InBiS$_2$ (R$\bar{3}$m, #166), +0.8% biaxial strain in the (0001) plane | r2SCAN meta-GGA | average volume per atom: 26.1 Å³/atom
Mg$_2$SeTe (Cm, #8), Cm order | HSE06 hybrid DFT | calculated VBM–CBM gap: 2.85 eV
Mn3Cu2IrSi6 (C2/m) | HSE06 hybrid DFT (remark: without LO-TO splitting) | highest optical phonon frequency at Γ: 371 cm⁻¹
FeSi$_5$ (I4/mcm, #140) | r2SCAN meta-GGA | density ρ: 4.204 g/cm3 | average distance from each atom to its closest neighbor: 2.360 angstrom | lattice parameter along the a axis: 5.816 angstrom | lattice constant c: 9.170 angstrom | average distance from the Si site to its first coordination shell: 2.540 angstrom
FeTe (P6$_3$/mmc, #194) | RPA@PBEsol (remark: doubtful: it includes the strain energy of another functional's geometry) | ΔH$_f$: -0.02 eV/atom
GaAlSe$_3$ (Cmc2$_1$, #36), -1% uniaxial strain along [001] | BEEF-vdW | hole effective mass m$_h$* harmonically averaged over directions: 0.848 m₀ | strain energy E$_s$: 0.414 meV per atom | axial stress under uniaxial loading (tensile positive): -0.498 GPa
Ga$_5$N$_2$PBi$_2$ (R3m, #160) | HSE06 hybrid DFT | calculated VBM–CBM gap: 0.00 eV
AgSc$_4$AlSe$_8$ (P$\bar{4}$2m, #111) | r2SCAN meta-GGA | ΔH$_f$: -1.38 eV/atom
Ir$_7$Ga (Fm$\bar{3}$m, #225) | DFT (PBEsol) | Poisson's ratio ν$_H$ in the Hill approximation: 0.273 | isotropic aggregate V$_P$: 5.380 km s⁻¹ | v$_t$ (polycrystal): 3.008 km s⁻¹ | Θ$_D$ (elastic): 413.1 K
MgCdZn$_2$O$_4$ (R3m, #160), +2% uniaxial strain along [0001] | DFT (PBEsol) | average volume per atom: 12.9 Å³/atom
LaCo$_2$ (Fd$\bar{3}$m, #227), spins ferromagnetic | r2SCAN meta-GGA (remark: doubtful) | spin polarisation near the Fermi level: -48.83 %
Pb$_3$CdSe$_4$ (I4/mmm, #139) | MACE-MPA-0 (machine-learned potential) | lowest ω$_{opt}$(Γ) (< 0 if imaginary): -33.84 cm⁻¹
Sn$_2$PtSe$_6$ (P$\bar{3}$m1, #164) | r²SCAN+rVV10 (remark: doubtful: two programs disagree under rev-vdW-DF2) | lattice constant c: 17.83 angstrom
CoFe$_8$Pt$_3$ (P2/m, #10) | PET-OMat-S (machine-learned potential) | G$_{Hill}$: 54.91 GPa | Hill Young's modulus E$_H$: 144.5 GPa | Poisson's ratio ν$_H$ in the Hill approximation: 0.316 | isotropic aggregate V$_P$: 4.177 km s⁻¹ | v$_t$ (polycrystal): 2.167 km s⁻¹ | Θ$_D$ (elastic): 307.8 K
YRh$_6$Ge$_4$ (P$\bar{6}$m2, #187) | LDA+SOC | electronic DOS in a window of about ±0.4 eV centered on the Fermi energy: 0.442 states/eV per atom
vacancy-ordered double perovskite Cs$_2$TeBr$_6$ (Fm$\bar{3}$m, #225) | r2SCAN meta-GGA | hole effective mass m$_h$* harmonically averaged over directions: 1.718 m₀
Cr$_7$Ga$_3$ (C2/m, #12) | TASK (remark: doubtful) | electronic DOS in a window of about ±0.2 eV centered on the Fermi energy: 0.376 states/eV per atom | spin polarisation near the Fermi level: -4.69 % | largest atomic spin magnetic moment: 3.605 Bohr magnetons
GeSi5 (P3m1), -1.2% uniaxial strain along [11-20] | B3LYP | calculated minimum vertical band gap: 2.059 eV
Ca$_2$FeO$_3$Cl (P4/nmm, #129), +2% biaxial strain in the (001) plane | DFT-LDA | electronic DOS in a window of about ±0.4 eV centered on the Fermi energy: 0.310 states/eV per atom | spin polarisation near the Fermi level: -72.47 % | largest atomic spin magnetic moment: 3.822 Bohr magnetons; vs measured: unstrained Ca2FeO3Cl (P4/nmm): ordered moment 3.89 μB (for Fe, 4 K, neutron powder diffraction)
WSiSe (P4/nmm, #129) | DFT-LDA | electronic DOS in a window of about ±0.2 eV centered on the Fermi energy: 0.389 states/eV per atom
NbAu$_3$Zn$_2$ (P4/mmm, #123) | PET-OMat-S (machine-learned potential) (remark: without LO-TO splitting) | highest optical phonon frequency at Γ: 178 cm⁻¹
WRu$_4$Al$_3$ (I4/mmm, #139) | DFT (PBEsol) (remark: without LO-TO splitting) | highest optical phonon frequency at Γ: 374 cm⁻¹
C$_4$H$_9$NO$_4$S (Pc, #7) | DFT-LDA (remark: doubtful: it includes the strain energy of another functional's geometry) | ΔH$_f$: -0.77 eV/atom
Ba3Sr3Zn2CdIn3 (Imm2) | PET-OMAD-S (machine-learned potential) | average volume per atom: 33.0 Å³/atom
YScAlIn3Te6 (C2), C2 order with 53% unlike pairs | BEEF-vdW (remark: doubtful: it includes the strain energy of another functional's geometry) | total energy with respect to the C2 configuration with 40% unlike-atom pairs: 61.65 meV per atom
MgIn$_4$Sb$_4$S (R3m, #160) | r2SCAN meta-GGA | ΔH$_f$: -0.43 eV/atom
CsCl-type PuTe | SevenNet-0 (machine-learned potential) | isotropic aggregate V$_P$: 2.651 km s⁻¹ | v$_t$ (polycrystal): 1.024 km s⁻¹ | Θ$_D$ (elastic): 114.5 K
Na2YBiO4 (P2/m) | optB88-vdW | hole effective mass m$_h$* harmonically averaged over directions: 1.019 m₀
stannite Cu$_2$CdGeTe$_4$, +3% shear strain between [110] and [001] | DFT (PBEsol) | strain energy E$_s$: 2.170 meV per atom | shearing stress: 0.848 GPa
CoNi$_5$ (Cmmm, #65) | WC | electronic DOS in a window of about ±0.2 eV centered on the Fermi energy: 1.335 states/eV per atom | spin polarisation near the Fermi level: -76.78 % | largest atomic spin magnetic moment: 1.805 Bohr magnetons
CuIn$_2$Bi (R3m, #160) | HSE06 hybrid DFT | electronic DOS in a window of about ±0.2 eV centered on the Fermi energy: 0.370 states/eV per atom | average v$_F$: 10.46 10⁵ m/s
Li$_3$LaAs$_2$ (P$\bar{3}$m1, #164) | evGW0@r²SCAN | calculated VBM–CBM gap: 0.82 eV